{"compound": "HfS₂", "system": "Br(S) defect in a sheet, 1 out of 24", "method": "PBEsol", "remark": "doubtful", "work function Φ [eV]": 5.09}
{"compound": "(110)-oriented tetragonal Nb₂Cr₂CN surface", "space_group": "P4mm, No. 99", "system": "t_film = 6.4 Å", "method": "PBE", "remark": "doubtful", "work function Φ [eV]": 3.77}
{"compound": "(110)-oriented body-centered cubic W surface", "system": "t_film = 9.0 Å", "method": "optB88-vdW", "work function Φ [eV]": 5.05, "measured": "work function = 5.25 eV (bcc, (110) face, thermionic emission)"}
{"compound": "(100)-oriented tetragonal Nb₄N₃ surface", "system": "t_film = 6.5 Å", "method": "PBEsol", "work function Φ [eV]": 3.41}
{"compound": "(001)-oriented orthorhombic Hf₃CN₂ surface", "space_group": "Immm, No. 71", "system": "t_film = 9.6 Å", "method": "PBEsol", "work function Φ [eV]": 2.92}
{"compound": "(112̄0)-oriented rhombohedral TaSiC₂ surface", "space_group": "R3m, No. 160", "system": "t_film = 9.6 Å", "method": "PBE", "work function Φ [eV]": 4.00}
{"compound": "(100)-oriented tetragonal RuAl₂ surface", "space_group": "I4/mmm, No. 139", "system": "t_film = 7.9 Å", "method": "PBE", "work function Φ [eV]": 4.33}
{"compound": "NbSe2", "system": "As substituting for Se in a sheet, under -0.75% of biaxial strain in its plane, 7.14% As", "method": "LDA", "work function Φ [eV]": 5.69}
{"compound": "(010)-oriented orthorhombic TiTaAl₄ surface", "space_group": "Amm2, No. 38", "system": "t_film = 3.9 Å", "method": "PBEsol", "work function Φ [eV]": 4.23}
{"compound": "(100)-oriented monoclinic WMoSi₄ surface", "space_group": "C2/m, No. 12", "system": "t_film = 15.6 Å", "method": "AM05", "work function Φ [eV]": 4.37}
{"compound": "(100)-oriented tetragonal BaIn₂SiGe surface", "space_group": "I4mm, No. 107", "system": "t_film = 6.9 Å", "method": "r²SCAN", "work function Φ [eV]": 3.66}
{"compound": "monoclinic TiCrS₄", "space_group": "P2/m, No. 10", "system": "sheet, thickness 1 layer", "method": "rev-vdW-DF2", "remark": "doubtful", "work function Φ [eV]": 6.09}
{"compound": "(112̄0)-oriented rhombohedral Ca₂N surface", "space_group": "R3̄m, No. 166", "system": "t_film = 10.7 Å", "method": "PBEsol", "work function Φ [eV]": 2.36, "measured": "Ca2N (R-3m): work function = 3.5 eV (photoemission)"}
{"compound": "(010)-oriented orthorhombic TiVWN₃ surface", "space_group": "Amm2, No. 38", "system": "t_film = 8.5 Å", "method": "LDA", "work function Φ [eV]": 4.09}
{"compound": "Nb2AsP", "space_group": "Imm2", "system": "(010) surface, 8.5 Å film", "method": "PBEsol", "work function Φ [eV]": 4.63}
{"compound": "(001)-oriented cubic Fe surface", "space_group": "Fm3̄m, No. 225", "system": "t_film = 13.6 Å", "method": "PBEsol", "remark": "doubtful", "work function Φ [eV]": 5.05, "measured": "Fe (bcc, Im-3m): work function = 4.68 eV (single crystal, (001) face)"}